formula & symmetry & system & method & calculated band gap [eV] & lab value \\
\hline
Ag$_2$Al$_3$La & #191 & - & HSE12s & 0.0 & - \\
Ge$_4$Pb & #160 & - & DFT-PBEsol & 0.0 & - \\
As$_6$In$_7$N & #160 & - & DFT-PBEsol & 0.0 & - \\
PSi$_2$Ti$_6$ & #189 & in the unit cell of Ti$_6$Ga$_2$P & DFT-PBEsol & 0.0 & - \\
F$_3$Pd & #167 & strained +3.6% in shear between [1$\bar{1}$00] and [11$\bar{2}$0] & DFT-HSE06 & 0.0 & - \\
BaAgBiSeS2 & Pm, monoclinic & - & DFT-r2SCAN & 1.5 & - \\
calcite CCaO$_3$ & #167 & biaxial ε$_∥$ = +2.25%, (10$\bar{1}$0) plane & evGW0@r2SCAN & 8.2 & - \\
Ge$_5$Se$_6$ & #12 & - & DFT-r2SCAN & 0.0 & - \\
Mg2OS & Pmmn & at 2 GPa & DFT-HSE06 & 4.3 & - \\
Al$_4$LaRhSi$_2$ & #123 & - & HSE12s & 0.0 & - \\
B$_6$Hf$_2$Zr & #191 & - & HSE12s & 0.0 & - \\
2H-Se$_2$V & - & - & DFT-HSE06 & 0.6 & - \\
Mg3ZnS4 & P-43m & - & DD-RSH-CAM & 5.0 & - \\
15R-SiC & R3m & +1.6% biaxial strain in the (11-20) plane & DFT-HSE06 & 2.7 & unstrained SiC (15R, R3m): band gap 3.0 eV (indirect) \\
MgO$_3$Sn & #12 & - & GW (G0W0 from r2SCAN) & 4.4 & MgO3Sn (phase not stated): optical gap 3.38 eV (film, direct allowed, spray-deposited from 1:1 Mg:Sn solution, annealed at 500 C, Tauc plot) \\
Li2GeMoN4 & I-4 & - & DD-RSH-CAM & 3.5 & - \\
AlAuSe$_2$ & #84 & - & DFT-HSE06 & 3.7 & - \\
CdS$_3$Zn$_2$ & #119 & (001)-plane biaxial strain: +2.25%, cell clamped out of plane & DFT (LDA) & 1.4 & - \\
SiO2 & Ibam & - & DFT-HSE06 & 7.5 & SiO2 (phase not stated): band gap 9.0 eV (indirect) \\
C & #227 & - & DFT-HSE06 & 5.3 & band gap 5.5 eV (diamond, 300 K) \\
ordered Cs$_{0.5}$Rb$_{0.5}$Te & #26 & (001)-plane biaxial strain: +2%, cell clamped out of plane & DD-r2SCANH & 2.5 & - \\
TaW$_3$ & #123 & in the unit cell of W$_3$Mo & TM & 0.0 & - \\
Cu2CdPbS2Se2 & C2 & - & optB88-vdW & 0.0 & - \\
Cu$_4$S$_6$SiSn & #8 & - & r2SCAN+D3(BJ) & 0.6 & Cu2Sn0.5Si0.5S3 (alloy, Cc): band gap 1.4 eV \\
ordered Ba$_{0.75}$Ca$_{0.25}$S & #65 & - & DFT-HSE06 & 3.1 & - \\
InNiSb & #216 & - & DFT (LDA) & 0.0 & - \\
PS$_3$Zn & #12 & - & sX-LDA & 2.9 & optical gap 3.3 eV (taking the gap as direct, at room temperature, from a Tauc plot of absorption, on a single crystal) \\
C$_2$N$_4$NbTa$_4$Zr & #8 & - & DFT-PBEsol & 0.0 & - \\
β-Li$_3$Sb & - & - & DFT-HSE06 & 1.2 & band gap 1.25 eV (β) \\
AuRbS & #63 & - & DFT-HSE06 & 2.9 & - \\
Ag2HgSnS4 & I-42m & -1% uniaxial strain along [001] & DFT (LDA) & 0.0 & unstrained Ag2HgSnS4 (orthorhombic): band gap 1.45 eV (77 K) \\
Pb7SnSe8 & Fm-3m & on the lattice of Pb7SnS8 & BEEF-vdW & 0.0 & - \\